DFT results

Calculations on TiTaRu6 (space group P4/mmm) with DFT (r2SCAN) yield a unit-cell edge length a of 3.836 Å and a cell parameter along the c axis of 7.774 Å.
Calculations on Cu2AlBS4 (space group I-4) with hybrid DFT (HSE06) yield a calculated maximum gap around the Fermi energy of 3.028 eV and a calculated electronic gap between occupied and empty levels of 3.028 eV.
With hybrid DFT (HSE06), we obtain for BeHgS2 (space group Pmn21) a calculated band gap of 2.03 eV.
With r2SCAN+D3(BJ)-ATM+SOC, we obtain for Sr substituting for La (13-fold site) in Mg3La4Y (space group P4/mmm) (on 1 of 16 sublattice sites) (remark: doubtful: it includes the strain energy of another functional's geometry) a substitution energy of 0.42 eV.
With DFT (PBEsol), we obtain for TiRuSi (space group Pnma) a volume per atom of 14.2 Å3/atom. As measured, TiRuSi (Ima2) has a volume of 14.16 Å³/atom (diffraction).
With DFT-LDA, we obtain for Ni substituting for Cu (site 1 of 2) in Pt3Cu4 (space group R3) (on 1 of 16 sublattice sites) an electronic DOS in a window of about ±0.4 eV centered on the Fermi energy of 0.762 states/eV per atom.
Calculations on Sc substituting for Zr (site 1 of 2) in Zr4C2SbS (space group P-6m2) (on 1 of 16 sublattice sites) with DFT (r2SCAN) yield a unit-cell edge length a of 3.438 Å, a cell parameter along the c axis of 13.09 Å, a mean distance between the dopant and its 3 nearest neighbours of 2.345 Å and a change in cell volume per atom of -0.112 %.
With DFT (PBEsol), we obtain for a neutral Cu antisite on the Pd site in Sr2PdCuAs2 (space group P-6m2) (24 atoms per supercell) an electronic DOS in a window of about ±0.4 eV centered on the Fermi energy of 0.195 states/eV per atom.
With MS-PBEl, we obtain for a LiTl2TiCl6(10-10) slab (space group P-3m1) (5.9 Å thick layer) a net spin moment of 0.10 μB per atom.
With hybrid DFT (HSE06), we obtain for the (100) face of cesium calcium bromide (CsCaBr3) (space group Cmcm) (4.3 Å thick layer) an EA of 2.30 eV.
Calculations on the neutral Ga vacancy (5-fold site) in Sr2Au4Ga3Al (space group P-4m2) (30-atom supercell, referenced to the pure elements) with r2SCAN+D4 (remark: doubtful: it includes the strain energy of another functional's geometry) yield a defect formation enthalpy ΔHf of 1.27 eV.
With DFT-LDA, we obtain for the neutral N vacancy in YScN2 (space group R-3m) (28 atoms per supercell) a calculated maximum gap around the Fermi energy of 0.362 eV and a calculated electronic gap between occupied and empty levels of 0.000 eV.
Calculations on Zr3Ru2NiGa3 (space group P-62m) with hybrid DFT (HSE06) yield a calculated band gap of 0.00 eV.
With r2SCAN+SOC, we obtain for CuAuInAlTe4 (space group I-4) a volume per atom of 30.1 Å3/atom.
Calculations on As substituting for P (site 2 of 2) in Y6P3TeSe2 (space group P-1) (on 1 of 9 sublattice sites) with DFT (r2SCAN) yield a substitution energy of 0.20 eV.
Calculations on B substituting for C in SrCF (space group C2/m) (on 1 of 8 sublattice sites) with mTASK yield a total magnetic moment per cell of 0.999 μB and a largest single-site spin moment (m_max) of 0.457 μB.